Calculated properties

Q: What does LDA give for Sc2IrCu [Fm-3m]?
A: The density of states within about 0.2 eV of the Fermi level is 0.579 states/eV per atom and the mean Fermi velocity is 4.839 10⁵ m/s.

Task: estimate the PBEsol+DMFT result for Ni7Ge [Fm-3m] (+1.2% biaxial strain in the (001) plane).
Answer: calculated band gap 0.00 eV

Q: What does GGA-PBEsol give for CuMoO4-III (-4.5% biaxial strain in the (010) plane) (remark: not the ground state; doubtful; without LO-TO splitting)?
A: The highest zone-center phonon frequency is 857 cm⁻¹.

Q: What does HISS give for ZnLaNi2As2 [P-3m1] (on the lattice of MgLaNi2As2)?
A: The density of states within about 0.2 eV of the Fermi level is 0.409 states/eV per atom.

Task: estimate the rev-vdW-DF2 result for Rb3TaSe2Po2 [Fmm2].
Answer: volume 40.4 Å³ per atom

Q: What does GGA-PBEsol give for Cd4Bi6O13 [Amm2]?
A: The formation energy is -1.15 eV per atom.

Q: What does PET-OMAD-S (machine-learned potential) give for TiAgB [Cmcm]?
A: The lowest optical phonon at the zone centre (negative if imaginary) is 145.4 cm⁻¹.

Task: estimate the LDA result for CaBiN [Pmmn] (remark: without LO-TO splitting).
Answer: highest zone-center phonon frequency 465 cm⁻¹

Q: What does mTASK give for MnAl2Te4 [I-42m] (+3.38% shear strain between [001] and [110])?
A: The calculated band gap is 2.72 eV.

Task: estimate the LAK result for Ge3Si [P-4m2] (at 4 GPa).
Answer: hole mass (harmonic mean over directions) 0.152 m_e

Task: estimate the PET-OMAD-S (machine-learned potential) result for InAl3As2Sb2 [R3m].
Answer: lowest optical phonon at the zone centre (negative if imaginary) 38.94 cm⁻¹

Task: estimate the PBEsol+D3 result for ZnN2F2 [C2/m] (remark: doubtful: the cell isn't fully relaxed).
Answer: lowest optical phonon at the zone centre (negative if imaginary) 70.82 cm⁻¹

Q: What does GGA-PBEsol give for HfVPt2 [Imma] (remark: doubtful: the cell and its end members may not have kept one structure)?
A: The energy of mixing from HfPt and VPt in the P4/nmm structure is 53.90 meV/atom.

Task: estimate the GGA-PBEsol result for B2 PdLi.
Answer: density of states within about 0.2 eV of the Fermi level 0.364 states/eV per atom and mean Fermi velocity 7.165 10⁵ m/s

Task: estimate the GGA-PBEsol result for MgHg4S3Te2 [I-4m2].
Answer: bulk modulus 50 GPa

Task: estimate the MACE-MPA-0 (machine-learned potential) result for HfSe [P63/mmc].
Answer: lowest optical phonon at the zone centre (negative if imaginary) 89.84 cm⁻¹

Q: What does PET-OMAD-S (machine-learned potential) give for HfZrN [Cmmm]?
A: The volume is 15.4 Å³ per atom.

Task: estimate the GAM result for Nb3Al5 [Cmmm].
Answer: elastic Debye temperature 524.3 K

Q: What does PET-OMAD-S (machine-learned potential) give for HfTa2W3 [Cmm2]?
A: The bulk modulus is 202 GPa.

Q: What does rev-vdW-DF2 give for LuWN3 [Pm]?
A: The mean electron effective mass is 0.32 electron masses.

Task: estimate the rVV10 result for NbPt2S2Se4 [P3m1].
Answer: formation energy -0.53 eV per atom

Q: What does rVV10 give for Mg2PbSiBi4 [I-4]?
A: The calculated band gap is 0.00 eV.

Task: estimate the r²SCAN+SOC result for TaN [P63/mmc].
Answer: density of states within about 0.4 eV of the Fermi level 0.237 states/eV per atom

Task: estimate the GFN1-xTB (tight binding) result for In2Al4P5As [P3m1] (remark: without LO-TO splitting).
Answer: highest zone-center phonon frequency 428 cm⁻¹

Task: estimate the DD-RSH-CAM result for ZnF2 [R-3m].
Answer: calculated band gap 10.20 eV
As measured, ZnF2 (P42/mnm) has a band gap of 7.0 eV.

Task: estimate the GGA-PBEsol result for hexagonal LiO [P63/mmc] (+0.8% biaxial strain in the (0001) plane).
Answer: volume 8.1 Å³ per atom
Experiment gives unstrained LiO (P63/mmc) a volume of 8.37 Å³/atom (diffraction).

Task: estimate the TM result for Sr3Se2Te [P-3m1].
Answer: volume 32.4 Å³ per atom

Q: What does rVV10 give for B2Cl3I3 [P-6] (at 1.5 GPa)?
A: The lowest optical phonon at the zone centre (negative if imaginary) is 44.25 cm⁻¹.

Q: What does PET-OMat-S (machine-learned potential) give for Hf2GaN [P63/mmc]?
A: The volume is 15.6 Å³ per atom.

Q: What does TASK give for Al6As5Sb [P3m1]?
A: The hole mass (harmonic mean over directions) is 0.312 m_e.

Q: What does rVV10 give for Hf3Se2 [I4/mmm] (+1.5% uniaxial strain along [110]) (remark: without LO-TO splitting)?
A: The highest zone-center phonon frequency is 187 cm⁻¹.

Q: What does r²SCAN give for Zn2SiO4-III [Pnma] (-1% biaxial strain in the (010) plane)?
A: The volume is 12.2 Å³ per atom.
As measured, unstrained Zn2SiO4 (R-3) has a volume of 12.42 Å³/atom (diffraction).